Computed values

- TiSn2Se6 (space group No. 148): r2SCAN+D3(BJ) density of states within about 0.2 eV of the Fermi energy 0.178 states/eV per atom
- AgAl2Se4 (space group No. 111), on the lattice of AgAl2Te4: r2SCAN B_0 12 GPa
- AlB3As4 (space group No. 160): r2SCAN heat of formation -0.06 eV/atom
- Mo2TiS2Se4 (space group No. 164), on the lattice of Hf2TiS2Se4: r2SCAN+rVV10 density of states within about 0.2 eV of the Fermi energy 0.526 states/eV per atom
- Nb2S3Te, 2D slab: mBEEF (remark: doubtful) vacuum work function 6.13 eV
- InGaO3 (space group Cmc21), -1% biaxial strain in the (010) plane: rev-vdW-DF2 strain energy 2.054 meV atom⁻¹, mean in-plane normal stress in the tension-positive convention -2.387 GPa
- Ru4Cu3Ag2 (space group No. 44), at 6 GPa: r2SCAN density of states within about 0.2 eV of the Fermi energy 0.869 states/eV per atom
- ReIr3 (space group No. 194): OFR2 volume per atom 14.2 Å^3/atom
- Cr3Ge (space group No. 225): PBEsol heat of formation 0.03 eV/atom
- Ti3Zn5 (space group No. 47): MVS density of states within about 0.2 eV of the Fermi energy 0.558 states/eV per atom, spin polarization P close to the Fermi level -0.23 %, maximum spin magnetic moment on a single atom 0.774 Bohr magnetons
- Al3GaS4F4 (space group No. 156): LDA average electron effective mass 0.35 m_e
- A15 Nb3Pt (space group Pm-3n): LDA heat of formation -0.42 eV/atom
- TaPtS4 (space group P2/m), at 0.5 GPa: rVV10 volume per atom 20.2 Å^3/atom
- Ti3VMoN5 (space group R3m): r2SCAN density of states within about 0.2 eV of the Fermi energy 0.515 states/eV per atom
- delta-Sb2Te, -1.5% uniaxial strain along [11-20]: LDA density of states within about 0.2 eV of the Fermi energy 0.075 states/eV per atom
- CdZnTe2 (space group No. 115), +3% uniaxial strain along [110]: PBEsol+SOC reciprocal of the direction-averaged inverse hole effective mass 0.080 m_e
- scheelite-type ZrGeO4, +6.75% shear strain between [100] and [001]: PBEsol (remark: doubtful) average electron effective mass 0.88 m_e
- Ga2AlBN4 (space group No. 6): MACE-MPA-0 (machine-learned potential) volume per atom 9.8 Å^3/atom
- CaCd5Se6 (space group No. 12): r2SCAN average electron effective mass 0.27 m_e
- Fe5Pt3 (space group No. 12): SevenNet-0 (machine-learned potential) B_0 111 GPa
- SrCaS4 (space group No. 125): PBEsol imaginary refractive index (193 nm) 1.580
- HI (space group No. 62): PBEsol+D3(BJ) volume per atom 23.5 Å^3/atom; vs measured: HI (C2/c): volume 28.91 Å³/atom (diffraction)
- Mn2N (space group Pnnm), +1% biaxial strain in the (001) plane: MS2 density of states within about 0.2 eV of the Fermi energy 0.515 states/eV per atom, spin polarization P close to the Fermi level -8.77 %, maximum spin magnetic moment on a single atom 2.463 Bohr magnetons; vs measured: unstrained Mn2N (orthorhombic, Pbcn): ordered moment 1.6 μB (for Mn, 120 K)
- Ti3C2N (space group No. 71), at 9 GPa: PBEsol volume per atom 9.4 Å^3/atom
- In2GeTe4 (space group No. 119): PBEsol density of states within about 0.2 eV of the Fermi energy 0.597 states/eV per atom
- Cs2N3I (space group P4/mbm): SevenNet-0 (machine-learned potential) stiffness matrix element C44 3.84 GPa, isotropic Poisson ratio (VRH) 0.242, aggregate compressional wave velocity V_P 2.064 km s⁻¹, polycrystalline transverse sound velocity 1.204 km s⁻¹, θ_D^el 124.5 K
- TiNb2AlC2 (space group No. 194): PBEsol density of states within about 0.4 eV of the Fermi energy 0.302 states/eV per atom
- ZrPt4Au4 (space group No. 139): PBEsol density of states within about 0.2 eV of the Fermi energy 0.279 states/eV per atom
- InGeBi (space group Cm), on the lattice of InGeSb: AM05 density of states within about 0.2 eV of the Fermi energy 0.396 states/eV per atom
- C2N2S (space group No. 64): PET-OMAD-S+D3(BJ) (machine-learned potential) volume per atom 18.2 Å^3/atom; vs measured: C2N2S (Pbca): volume 18.88 Å³/atom (diffraction)
- SnSe (space group No. 194): LDA density of states within about 0.2 eV of the Fermi energy 0.221 states/eV per atom, mean Fermi velocity ⟨v_F⟩ 7.155 10⁵ m/s, ΔE relative to I4/mmm 12.12 meV atom⁻¹
- LuCu6N8 (space group Fm-3m): SevenNet-l3i5 (machine-learned potential) lowest zone-centre optic mode frequency (negative when imaginary) 70.26 cm-1